Task: estimate the PET-OMat-S (machine-learned potential) result for LiH2OCl (space group Cmcm) (remark: without LO-TO splitting).
Answer: highest optical phonon frequency at Γ 3399 cm-1

Task: estimate the MACE-MPA-0+D3(BJ) (machine-learned potential) result for MoSSe (space group P-6m2) (-2% biaxial strain parallel to (0001)) (remark: without LO-TO splitting).
Answer: highest optical phonon frequency at Γ 489 cm-1
As measured, MoSSe (Janus 2H-type monolayer, P3m1) has a highest zone-centre phonon of 444 cm⁻¹ (monolayer, 10 K, Raman).

Task: estimate the MACE-MPA-0 (machine-learned potential) result for KYTiO4 (space group P4/nmm) (remark: without LO-TO splitting).
Answer: highest optical phonon frequency at Γ 847 cm-1

Q: What does SevenNet-0 (machine-learned potential) give for Sr2TiNbO6 (space group P4/mmm) (remark: without LO-TO splitting)?
A: The highest optical phonon frequency at Γ is 582 cm-1.

Q: What does DFT (PBEsol) give for TiSnO4 (space group F-43m) (remark: without LO-TO splitting)?
A: The highest optical phonon frequency at Γ is 964 cm-1.

Task: estimate the DFT (PBE) result for CdSiN2 (space group R3m) (at 4 GPa) (remark: without LO-TO splitting).
Answer: highest optical phonon frequency at Γ 1069 cm-1

Task: estimate the GFN1-xTB (tight binding) result for SnSi9 (space group I-4m2) (remark: without LO-TO splitting).
Answer: highest optical phonon frequency at Γ 458 cm-1

Task: estimate the DFT-LDA result for diamond-cubic Ge (space group Fd-3m) (remark: without LO-TO splitting).
Answer: highest optical phonon frequency at Γ 296 cm-1
Experimentally, it has a highest zone-centre phonon of 301 cm⁻¹ (diamond type, Raman scattering).

Q: What does DFT (PBE) give for a free-standing 2D crystal of InGaSe2 (remark: without LO-TO splitting)?
A: The highest optical phonon frequency at Γ is 261 cm-1.

Q: What does PET-OMat-S (machine-learned potential) give for half-Heusler LuPtBi (space group F-43m) (remark: without LO-TO splitting)?
A: The highest optical phonon frequency at Γ is 119 cm-1.

Q: What does PET-OMAD-S+D3(BJ) (machine-learned potential) give for H2CdO2 (space group P-3m1) (-0.8% biaxial strain parallel to (0001)) (remark: without LO-TO splitting)?
A: The highest optical phonon frequency at Γ is 3637 cm-1.
Experimentally, unstrained H2CdO2 (P-3m1) has a highest zone-centre phonon of 3607 cm⁻¹ (powder, infrared absorption).

Task: estimate the DFT (PBE) result for Mg2GeSiO6 (space group R3) (remark: without LO-TO splitting).
Answer: highest optical phonon frequency at Γ 712 cm-1